With HSE06+D3, we obtain for La2ZrS5 (space group Pnma) an atomic volume of 20.8 A^3/atom. Measurements on it find a volume of 21.71 Å³/atom (100 K, diffraction).
With optB86b-vdW, we obtain for face-centered cubic Rh an a-axis lattice constant of 3.806 Å. As measured, it has a = 3.804 Å (fcc, 298 K).
With HSEsol, we obtain for wolframite-type MnWO4 a static dielectric constant ε0 of 15.1. In the lab, it shows a static permittivity of 19.7 (polycrystal, 298 K).
With PBE+D3, we obtain for Tl3CuNb2Se12 (space group P21/c) (remark: D3 may have made this false) a formation energy per atom of -0.43 eV atom⁻¹.
Calculations on ThOS (space group P4/nmm) (r2SCAN-optimized structure) with G0W0@PBE yield a theoretical Eg of 2.50 eV. When it is measured, the band gap is 2.22 eV (single crystal, single-crystal optical absorption).
With r²SCAN with independent particles and G0W0's gap, at 589 nm, we obtain for thenardite (Na2SO4) (space group Fddd) (on the r2SCAN structure) a refractive index of 1.47 and a double refraction of 0.0106. In experiments on Na2SO4 (Fddd), the refractive index is 1.48 (at 589 nm) and the size of the birefringence is 0.013 (thenardite).
With r²SCANh, we obtain for Td-WTe2 a theoretical Eg of 0.00 eV. When WTe2 (1T' monolayer, Pmn21) is measured, the band gap is 0.06 eV (monolayer, film, doped, ARPES).
With r²SCAN+rVV10, we obtain for K3CdB5O10 (space group P21/c) (remark: it relaxed far from the starting structure) an atomic volume of 13.1 A^3/atom. As measured, it has a volume of 13.75 Å³/atom (296 K, diffraction).
Calculations on half-Heusler HfCoSb (space group F-43m) with MS2 yield an atomic volume of 17.9 A^3/atom.
With DFT-PBE, we obtain for half-Heusler ZrNiSn an atomic volume of 19.4 A^3/atom. Experiment gives it a volume of 18.91 Å³/atom (diffraction).
Calculations on LiBaB9O15 (space group R-3c) with r²SCANh yield an atomic volume of 11.4 A^3/atom. When it is measured, the volume is 11.37 Å³/atom (293 K, diffraction).
With B3LYP, we obtain for ilmenite-type NiTiO3 a spin moment of nickel of 1.68 Bohr magnetons. Experimentally, it has an ordered moment of 2.25 μB (for Ni).
Calculations on FeB-type YNi with vdW-DF2 yield a formation energy per atom of -0.59 eV atom⁻¹.
Calculations on hexagonal ReB2 with rev-vdW-DF2 yield an atomic volume of 9.1 A^3/atom. Experimentally, ReB2 (P63/mmc) has a volume of 9.08 Å³/atom (diffraction).
With BLYP, we obtain for cubic ScF3 a formation energy per atom of -4.12 eV atom⁻¹. Measurements on it find a formation enthalpy of -389.4 kcal/mol (298 K).
Calculations on RbPb2Br5 (space group I4/mcm) with HSEsol yield a formation energy per atom of -1.24 eV atom⁻¹.
With vdW-DF3-opt2, we obtain for Cs2ZnGe3S8 (space group P21/c) (remark: it relaxed far from the starting structure) an atomic volume of 26.8 A^3/atom. Experimentally, Cs2ZnGe3S8 (P21/c) has a volume of 27.55 Å³/atom (293 K, diffraction).
Calculations on face-centered cubic Pb with optB86b-vdW yield an elastic stiffness coefficient c33 of 52.9 GPa, an elastic stiffness coefficient c44 of 19.6 GPa and an elastic stiffness coefficient c66 of 19.6 GPa. In the lab, it shows a C44 of 14.4 GPa (single crystal, 293 K, adiabatic, vibrating rod resonance).
With DFT-HSE06, we obtain for TlBiS2 (space group R-3m) (on the r2SCAN+rVV10 structure) a theoretical Eg of 0.85 eV. In the lab, it shows a band gap of 0.4 eV.
Calculations on rock-salt LiF with revPBE+D3 yield a highest zone-centre mode frequency (LO/TO splitting included) of 653 1/cm and a zone-centre longitudinal optic mode frequency of 653 1/cm. As measured, LiF (Fm-3m) has a zone-centre LO phonon of 662 cm⁻¹ (cubic).
With rev-vdW-DF2, we obtain for C15 HfZn2 (space group Fd-3m) a spin moment of hafnium of 0.35 Bohr magnetons.
Calculations on Mg2Pb (space group Fm-3m) with r²SCAN+rVV10 yield a bulk modulus B0 of 43 GPa. Experimentally, it has a bulk modulus of 38.6 GPa.
With optB86b-vdW, we obtain for Fe3Si (space group Fm-3m) a bulk modulus B0 of 229 GPa.
With r²SCAN-L, we obtain for AlTi4N3 (space group P63/mmc) an atomic volume of 11.2 A^3/atom. Measurements on AlTi4N3 (P63/mmc) find a volume of 11.33 Å³/atom (diffraction).